Computed values

## WPO$_4$F (C2/c), +1% biaxial strain parallel to (001)
PET-OMat-S (machine-learned potential) results
strain energy E$_s$: 1.069 meV per atom
mean in-plane normal stress in the tension-positive convention: 1.223 GPa

## MgW$_5$Se$_8$ (F$\bar{4}$3m)
HSE06 results
calculated E$_{gap}$: 0.6 eV

## BaAl$_2$ZrO$_6$ (P4/mmm)
GW (G0W0 from r²SCAN) results
calculated smallest direct gap: 3.610 eV

## Hf$_2$B$_3$ (Cmcm)
r²SCAN results
average volume per atom: 11 Å³/atom

## trigonal NbAlHfN3 (P-3m1, trigonal), P-3m1 ordered phase, 33% dissimilar pairs
PBEsol+DMFT results
largest long-lived d-shell local moment in the paramagnetic state: 0.169 μB
max. instantaneous d moment: 1.628 μB
effective mass enhancement: 1.099

## Hg$_2$GaAlCl$_4$ (Cm)
PET-OMat-S (machine-learned potential) results
average volume per atom: 34 Å³/atom

## Sn3Ga (Pm-3m)
MACE-MPA-0 (machine-learned potential) results
average volume per atom: 26 Å³/atom

## HgMg$_4$S$_2$Te$_3$ (R3m)
PET-OMAD-S (machine-learned potential) results
frequency of the lowest Γ-point optical mode (negative values denote imaginary frequencies): 17.21 cm-1

## Lu$_5$BiSe$_4$ (Immm)
PET-OMat-S (machine-learned potential) results
modulus of rigidity (Hill average): 26.49 GPa
Young's modulus E in the Hill approximation: 70.97 GPa
Poisson's ratio (Voigt–Reuss–Hill average): 0.340
polycrystalline longitudinal sound velocity: 3.353 km s⁻¹
transverse elastic wave velocity in the polycrystal: 1.653 km s⁻¹
θ$_D$ from the mean sound velocity: 191.6 K

## PtZn$_2$Ge (P6$_3$/mmc), +3% biaxial strain parallel to (0001)
HSE06 results
calculated E$_{gap}$: 0.0 eV

## CSe$_2$ (P4$_2$/mnm)
HSE06+BSE results
E$_b$ (lowest direct exciton): 2.227 eV
lowest dipole-allowed exciton energy: 2.618 eV

## Ba$_2$BiTaO$_6$ (C2/m), +3% biaxial strain parallel to (010)
PBEsol results
mean in-plane normal stress in the tension-positive convention: 6.323 GPa

## FeB-type TiSi (Pnma), +1.5% shear strain between [010] and [001]
r²SCAN results
density of states N(E) averaged over approximately E$_F$ ± 0.2 eV: 0.278 states/eV per atom
strain energy E$_s$: 1.040 meV per atom
τ$_{shear}$: 1.498 GPa

## FePd$_3$ (I4/mmm)
PBEsol+DMFT results
calculated E$_{gap}$: 0.0 eV
expt.: FePd3 (Pm-3m): band gap 0 eV (a metal, no gap)

## C$_{28}$H$_{32}$CdO$_9$ (C2), under 1.5 GPa
r²SCAN+rVV10 results
electron effective mass m*: 2.86 m_e

## Na3NbO8 (I-42m)
PBEsol results
remark: doubtful
harmonic average of the effective mass of holes over crystal directions: 5.028 m_e

## Mn3N2 (I4/mmm)
PBEsol+DMFT results
remark: not the ground state
largest long-lived d-shell local moment in the paramagnetic state: 3.716 μB
max. instantaneous d moment: 3.888 μB

## RbCdCO$_3$F (P$\bar{6}$m2)
HSE06@PBE results
calculated smallest direct gap: 3.512 eV
expt.: optical gap 5.05 eV (powder, diffuse reflectance)

## Ba$_2$TlSbO$_6$ (Fm$\bar{3}$m), -1.5% biaxial strain parallel to (001)
r²SCAN results
strain energy E$_s$: 5.670 meV per atom
mean in-plane normal stress in the tension-positive convention: -3.996 GPa

## Sr2NiTaO6 (Fm-3m), spins ferromagnetic
PBEsol results
net magnetic moment μ: 0.1 Bohr magnetons per atom

## Ca2CPNIBr (Pm)
MACE-MPA-0 (machine-learned potential) results
B$_0$: 27 GPa

## Fe$_3$ZnCd$_2$ (P4/mmm)
r²SCAN results
remark: without LO-TO splitting
ω$_{max}$(Γ): 243 cm-1

## NiMoF6 (R-3)
SOGGA results
formation energy from the elements: -2.1 eV/atom

## V2GaO6 (C2/m)
SevenNet-l3i5 (machine-learned potential) results
average volume per atom: 11 Å³/atom

## WSe$_2$ (P$\bar{6}$m2), +1.8% [11$\bar{2}$0]/[1$\bar{1}$00] shear strain
r²SCAN+rVV10 results
harmonic average of the effective mass of holes over crystal directions: 0.919 m_e
strain energy E$_s$: 1.670 meV per atom
τ$_{shear}$: 1.391 GPa
expt.: WSe2 (1H monolayer, P63/mmc): hole mass 0.42 m_e (monolayer, doped, scanning SET compressibility)

## Sc$_2$Ru$_3$Co (R$\bar{3}$m), under uniaxial strain of -1% in the [0001] direction
r²SCAN results
average volume per atom: 15 Å³/atom

## WHfS$_4$ (P$\bar{6}$m2)
LDA results
density of states N(E) averaged over approximately E$_F$ ± 0.2 eV: 0.211 states/eV per atom

## Ca3NiN3 (Cmcm)
SevenNet-l3i5 (machine-learned potential) results
formation energy from the elements: -0.6 eV/atom

## VMnCo$_4$Ga$_2$ (R3m), R3m-ordered, unlike-pair fraction 75%
PET-OMat-S (machine-learned potential) results
B$_0$: 175 GPa

## A15 Mo$_3$Ge (Pm$\bar{3}$n), under 4.5 GPa
LAK results
density of states N(E) averaged over approximately E$_F$ ± 0.2 eV: 0.473 states/eV per atom

## L12 CoPt$_3$, uniaxially strained by +1% along [001], zero transverse strain
PBEsol+DMFT results
largest long-lived d-shell local moment in the paramagnetic state: 1.702 μB
max. instantaneous d moment: 1.956 μB
effective mass enhancement: 3.501

## Co$_3$Au$_3$In$_2$ (Pm)
PBEsol results
net magnetic moment μ: 0.0 Bohr magnetons per atom